First-principles data

Within PET-OMAD-S (machine-learned potential), B7N6P (space group I-4m2) is found to have a formation energy per atom of -1.04 eV atom⁻¹.

MnP-type NiSi (space group Pnma) (-1.6% biaxial strain in the (001) plane) was studied in PET-OMat-S (machine-learned potential), where its volume equals 11.9 A^3/atom. In the lab, unstrained NiSi (Pnma) shows a volume of 12.15 Å³/atom (diffraction).

GeNbO4 (space group R-3m) was studied in MACE-MPA-0 (machine-learned potential), where its second-order elastic constant C44 equals 125.8 GPa, its Hill-averaged Poisson ratio equals 0.333, its polycrystalline longitudinal sound velocity equals 7.153 km/s, its vt (polycrystal) equals 3.581 km/s and its Debye temperature derived from elastic moduli equals 543.9 K.

VWSi4 (space group C2/m) was studied in DFT-PBE, where its average nearest-neighbor distance at the 10-coordinate V site equals 2.583 Å.

In4Bi3Sb (space group P-43m) was studied in SevenNet-l3i5 (machine-learned potential), where its volume equals 39.3 A^3/atom.

Within DFT-PBEsol, NbC (space group Fm-3m) (on the lattice of VC) is found to have a bulk modulus B0 of 758 GPa. Measurements on unstrained NbC (NaCl type, Fm-3m) find a bulk modulus of 311 GPa.

ZnAl2SiO6 (space group I4/m) was studied in DFT (LDA), where its volume equals 9.7 A^3/atom.

GaAl2B2N5 (space group R3m) (-3.6% uniaxial strain along [0001]) was studied in DFT-PBE, where its volume equals 8.8 A^3/atom.

MgCdSn2O4 (space group Pm) was studied in DFT (LDA), where its volume equals 16.0 A^3/atom.

Within DFT-PBEsol, CoCuAl2 (space group P4/mmm) is found to have a volume of 12.1 A^3/atom.

wurtzite CdTe (space group P63mc) was studied in PET-OMat-S (machine-learned potential), where its volume equals 36.4 A^3/atom. Experiment gives CdTe (F-43m) a volume of 34.01 Å³/atom (diffraction).

HfWRu2 (space group Pmmm) was studied in SevenNet-l3i5 (machine-learned potential), where its lowest zone-center optical phonon frequency (negative if imaginary) equals -96.48 1/cm.

Within HSE06@PBE, LaBiAl2O6 (space group P4/mmm) is found to have a calculated band-gap energy of 4.48 eV.

cubic Laves phase ZrNi2 was studied in rSCAN, where its volume equals 13.7 A^3/atom. In the lab, it shows a volume of 13.78 Å³/atom (diffraction).

Within DFT-PBE, GeSi3 (space group Fmm2) (-1% biaxial strain in the (100) plane) is found to have a longest Ge–X distance (X = first-shell neighbor) of 2.441 Å and a strain perpendicular to the (100) plane of 0.478 %.

NiAs-type ScTe (space group P63/mmc) was studied in DFT-PBEsol, where its density of electronic states g(E) within roughly 0.2 eV on either side of the Fermi level equals 0.764 states/eV per atom and its average electron speed at the Fermi level equals 3.458 10⁵ m/s.